DFT results

| compound | space group | system | functional | remark | result | lab value |
|---|---|---|---|---|---|---|
| orthorhombic HfO<sub>2</sub> | Pmn2<sub>1</sub> | - | HSE06 hybrid DFT | - | mean atomic volume 10.9 Å³/atom | HfO2 (P21/c): volume 11.53 Å³/atom (diffraction) |
| monoclinic Cu<sub>8</sub>Pt<sub>2</sub>Rh | C2/m | - | DFT (PBEsol) | - | mean atomic volume 12.3 Å³/atom | - |
| cubic W | Im-3m | Al<sub>W</sub> center, site fraction 1/32 | optB88-vdW | doubtful: it includes the strain energy of another functional's geometry | ΔE<sub>sub</sub> 0.06 eV | - |
| Mg3SSe2 | Immm | - | DFT (PBEsol) | - | ΔE<sub>f</sub> -1.33 eV per atom | - |
| orthorhombic HgCu<sub>2</sub>SiSe<sub>2</sub>Te<sub>2</sub> | Fmm2 | neutral V<sub>Si</sub> center, 32-atom simulation cell, with respect to the elemental phases | r2SCAN+D3(BJ)-ATM | doubtful: it includes the strain energy of another functional's geometry | E<sub>form</sub> 2.01 eV | - |
| In<sub>2</sub>Cs<sub>2</sub>As<sub>2</sub>S | - | (110)-oriented film, slab thickness of about 12 Å, indexed in the ordered cell, Cs atoms nearest the surface replaced with Tl | DFT (PBEsol) | - | CBM depth below vacuum 3.51 eV | - |
| Ga<sub>5</sub>Au<sub>2</sub> | - | (001)-oriented film, film thickness ~10 Å, plane indexed on the ordered lattice | DFT-LDA | - | work function φ 4.41 eV | - |
| rhombohedral Zn<sub>2</sub>AgBa | R3m | (11-20)-oriented surface, t<sub>film</sub> = 4.5 Å | r2SCAN+SOC | - | surface energy 0.69 J m⁻² | - |
| orthorhombic Sn<sub>2</sub>Al<sub>2</sub>Sr<sub>3</sub> | Immm | (100)-oriented surface, t<sub>film</sub> = 4.5 Å | DFT (PBEsol) | - | density of electronic states g(E) within roughly 0.2 eV on either side of the Fermi level 1.228 states/eV per atom | - |
| rhombohedral Al<sub>2</sub>Pd<sub>2</sub>Ti<sub>3</sub> | R-3m | - | DFT (PBEsol) | - | density of electronic states g(E) within roughly 0.4 eV on either side of the Fermi level 0.899 states/eV per atom; spin polarization near the Fermi level 6.75 %; largest local spin magnetic moment μ<sub>spin</sub> 0.805 μB | - |
| rhombohedral Rh<sub>4</sub>SiP | R-3m | Se<sub>P</sub> center, site fraction 1/4 | optB86b-vdW | doubtful: it includes the strain energy of another functional's geometry | ΔE<sub>sub</sub> 1.77 eV | - |
| delta-HfN | - | Ni<sub>Hf</sub> center, site fraction 1/16 | r2SCAN meta-GGA | - | unit-cell edge length a 4.512 Å; mean distance between the dopant and its 6 nearest neighbours 2.283 Å; relative change in mean atomic volume 0.044 % | - |
| monoclinic Hf<sub>4</sub>Te<sub>5</sub>S<sub>3</sub> | Cm | - | r2SCAN+D3(BJ)-ATM | doubtful: it includes the strain energy of another functional's geometry | enthalpy of mixing ΔH<sub>mix</sub> from the P-3m1 end members HfS<sub>2</sub> and HfTe<sub>2</sub> 23.93 meV/atom | - |
| orthorhombic Sn<sub>2</sub>Ga<sub>3</sub>IrScY<sub>2</sub> | Amm2 | - | DFT (PBEsol) | - | transverse sound velocity v<sub>t</sub> of the polycrystalline aggregate 2.620 km/s; Debye temperature Θ<sub>D</sub> from the average sound velocity 316.5 K | - |
| monoclinic TiBaO<sub>3</sub> | C2/c | (001)-oriented surface, t<sub>film</sub> = 11.9 Å | HSE06 hybrid DFT | - | IP 6.49 eV | - |
| Cs4CaF5 | I4/m | (001) surface, 9.0 Å film | DFT-LDA | - | density of electronic states g(E) within roughly 0.2 eV on either side of the Fermi level 0.224 states/eV per atom | - |
| Sr3Al2O6 | I4/mmm | - | r2SCAN meta-GGA | - | CBM effective mass 0.61 m₀ | - |
| tetragonal Zn<sub>4</sub>Cu<sub>4</sub>Ca | I4/m | (101)-oriented surface, t<sub>film</sub> = 3.8 Å | DFT (PBEsol) | - | work function φ 4.03 eV | - |
| NbAs2 | C2/m | Cr substituting for Nb, 10% Cr | AM05 | doubtful: the moment doesn't fit the electron count, so bands are partly filled on this k-mesh | net spin magnetic moment per cell 0.782 μB; largest local spin magnetic moment μ<sub>spin</sub> 1.003 μB | - |
| trigonal PtSn<sub>4</sub>Se<sub>10</sub> | P-3m1 | - | r2SCAN+rVV10 | - | unit-cell edge length a 3.803 Å; c 30.23 Å | - |
| BiSb3Se4Te2 | - | Br substituting for Te (next to 1 Bi and 5 Sb) in a sheet, 1 in 4 | r2SCAN meta-GGA | - | unit-cell edge length a 4.189 Å; cell length b 7.239 Å; vertical distance between the top and bottom atoms 7.341 Å; mean distance between the dopant and its 6 nearest neighbours 3.240 Å; relative variation of the area per atom 1.276 % | - |
| Ba2ZnO3 | C2/c | Pd substituting for Zn, 1 in 4 | HSE06 hybrid DFT | - | unit-cell edge length a 5.795 Å; cell length b 11.45 Å; c 12.73 Å; mean distance between the dopant and its 4 nearest neighbours 2.077 Å; relative change in mean atomic volume 0.543 % | - |
| NbS<sub>3</sub>-I | P-1 | Na<sub>Nb</sub> center (site 1 of 2), site fraction 1/8 | r2SCAN+D3(BJ) | - | unit-cell edge length a 4.993 Å; cell length b 6.867 Å; c 9.083 Å; mean distance between the dopant and its 8 nearest neighbours 2.728 Å; relative change in mean atomic volume 1.334 % | - |
| trigonal Mo<sub>3</sub>TiSe<sub>2</sub>Te<sub>6</sub> | P3m1 | - | r2SCAN meta-GGA | - | density of electronic states g(E) within roughly 0.4 eV on either side of the Fermi level 0.231 states/eV per atom | - |
| Zr6V5BiC2 | R3m | far pair | optB88-vdW | - | density of electronic states g(E) within roughly 0.4 eV on either side of the Fermi level 1.181 states/eV per atom | - |
| orthorhombic CuTaGe | Pnma | (001)-oriented surface, t<sub>film</sub> = 14.7 Å | DFT (PBEsol) | - | surface energy 2.19 J m⁻² | - |
| Mo2CrWMn2Al2 | P-4m2 | - | SevenNet-0 (machine-learned potential) | - | mean atomic volume 14.0 Å³/atom | - |
| monoclinic SnGe<sub>9</sub>Si<sub>2</sub> | Cm | Bi<sub>Ge</sub> center (site 4 of 9), site fraction 1/27 | HSE06 hybrid DFT | - | theoretical maximum bandgap in the neighbourhood of the Fermi energy 0.335 eV; theoretical ε(lowest unoccupied) − ε(highest occupied) 0.000 eV | - |
| monoclinic Cu<sub>4</sub>Pt<sub>5</sub>Pd | P2/m | - | DFT (PBEsol) | - | mean atomic volume 13.7 Å³/atom | - |
| orthorhombic Au<sub>2</sub>ZrMg<sub>3</sub> | Pmc2<sub>1</sub> | neutral Au<sub>Mg</sub> center (next to 5 Au, 4 Mg and 4 Zr), 24-atom simulation cell, with respect to the elemental phases | r2SCAN meta-GGA | doubtful: it includes the strain energy of another functional's geometry | E<sub>form</sub> -0.24 eV | - |
| Mn4FeNi5 | P2/m | - | MEAM (force field) | - | Debye temperature Θ<sub>D</sub> from the average sound velocity 398.1 K | - |
| tetragonal BeP<sub>2</sub> | P4<sub>1</sub>2<sub>1</sub>2 | (001)-oriented surface, t<sub>film</sub> = 17.0 Å | HSE06 hybrid DFT | - | average distance from each atom to its closest neighbor 2.138 Å; z<sub>max</sub> − z<sub>min</sub> of the slab's atomic positions 15.58 Å; shortest interatomic distance 2.102 Å | - |